ordered Mg0.5Cd0.5HfO3 (space group Amm2); r²SCAN; ρ_calc: 8.382 g/cm3; average nearest-neighbor distance: 2.097 Å; cell length a: 7.620 Å; b: 3.089 Å; c-axis lattice parameter: 9.927 Å; average distance between Cd and its 8 nearest neighbours: 2.476 Å
Ti3MoSi2 (space group Cmmm); RPA@r2SCAN; formation enthalpy: -0.50 eV/atom
ZrVAg (space group P4/nmm); PBEsol+DMFT; largest screened d-shell local moment in the paramagnetic phase: 0.274 μ_B; largest instantaneous d-shell magnetic moment: 1.924 μ_B; quasiparticle mass enhancement: 1.185
CaF2 (space group Fm-3m), +2.25% shear strain between [110] and [001]; SevenNet-l3i5 (machine-learned potential) (remark: without LO-TO splitting); highest Γ-point phonon frequency: 305 cm^-1 [measured: unstrained CaF2 (fluorite, Fm-3m): highest zone-centre phonon = 320 cm⁻¹ (Raman spectroscopy)]
L12 TiNi3 (space group Pm-3m); HSE06 (remark: doubtful: it includes the strain energy of another functional's geometry); formation enthalpy: -0.41 eV/atom [measured: TiNi3 (D024, P63/mmc): formation enthalpy = -140 kJ/mol]
BaCaPdGa (space group R3m); PET-OMAD-S (machine-learned potential); cell volume per atom: 32.0 A^3/atom
ordered In0.2Ga0.4Al0.4Sb (space group Imm2); PET-OMAD-S (machine-learned potential) (remark: without LO-TO splitting); highest Γ-point phonon frequency: 308 cm^-1
Hf2CN4 (space group P-3m1); MGGAC; effective mass of electrons: 0.85 m0
Ni7Al (space group I4/mmm), +0.75% biaxial strain in the (100) plane; GGA-PBEsol; magnetic moment per atom: 0.32 μ_B/atom
In3Al2NAs4 (space group R3m); rSCAN (remark: doubtful: it includes the strain energy of another functional's geometry); formation enthalpy: -0.38 eV/atom
Zn2LaSi2 (space group P4/mmm); SCAN+rVV10; D(E) averaged from about 0.2 eV below to about 0.2 eV above E_F: 0.295 states/eV per atom
W3SnS7Se (space group P3m1); BEEF-vdW; formation enthalpy: -0.54 eV/atom
CuHfN2 (space group I41/amd); GGA-PBEsol (remark: without LO-TO splitting); highest Γ-point phonon frequency: 641 cm^-1
LaSc2RhZn2 (space group I4mm); WC (remark: doubtful: it includes the strain energy of another functional's geometry); Sc3RhZn2–La3RhZn2 mixing energy (P4/mmm endmembers as reference): 55.46 meV per atom
BaCa3Si8 (space group R32); r2SCAN+rVV10+SOC; cell volume per atom: 22.3 A^3/atom
ordered PbS0.2Se0.8 (space group C2/m); r²SCAN; cell length a: 14.39 Å; b: 4.340 Å; c-axis lattice parameter: 10.63 Å; ρ_calc: 7.954 g/cm3; average nearest-neighbor distance: 3.043 Å; β (conventional cell): 119.5 °
ordered Cs0.5K0.5SbO2 (space group C2); AM05 (remark: doubtful: it relaxed to a cell whose proportions differ from the given one's by over 8%); effective mass of electrons: 0.77 m0
NaAlSnTeSe3 (space group P1), at 6 GPa; GGA-PBEsol; cell volume per atom: 23.8 A^3/atom
Ti2Ge (space group I4/mcm); r2SCAN+rVV10; formation enthalpy: -0.65 eV/atom
Ba2Ir2RhAuB4 (space group C222); GGA-PBEsol; cell volume per atom: 17.2 A^3/atom
Ge3S3Se2Te (space group P3m1); HSE06; D(E) averaged from about 0.2 eV below to about 0.2 eV above E_F: 0.253 states/eV per atom
In2TlAl2Sb5 (space group Imm2); r2SCAN50; calculated lowest direct bandgap: 2.233 eV
Na3In2GaO6 (space group C2/m); HSE06+BSE; BSE refractive index at 589 nm: 2.018
ordered Zn0.5Hg0.5PbS2 (space group P-42m); LDA (remark: doubtful: the cell is unstable against strain in DFT); elastic constant C11: 56.43 GPa; elastic constant C12: 50.46 GPa; elastic constant C13: 53.77 GPa; elastic constant C33: 79.58 GPa; elastic constant C44: -56.29 GPa